Computed values

| formula | space group | expt. | functional | static dielectric constant |
|---|---|---|---|---|
| Sr2ScInS5 (strontium scandium indium sulfide) | Cmc21 | - | r2SCAN meta-GGA | 16.3 |
| KBO2 | R-3c | - | r2SCAN meta-GGA | 5.4 |
| HfMoO4 (hafnium molybdenum oxide) | C2/m | - | r2SCAN+U and HSE06 | 26.7 |
| KH2PO2 | C2/c | - | r2SCAN meta-GGA | 4.4 |
| AgMg2WO6 (silver magnesium tungsten oxide) | P1 | - | r2SCAN and HSE06 | 21.3 |
| Ba2NdNbO6 (barium neodymium niobium oxide) | C2/m | static permittivity = 44 (Hakki-Coleman resonator) | r2SCAN meta-GGA | 46.6 |
| LiCo2P3O10 | P21/m | - | r2SCAN+U and HSE06 | 7.2 |
| MgAl4S7 | Pmn21 | - | r2SCAN meta-GGA | 7.9 |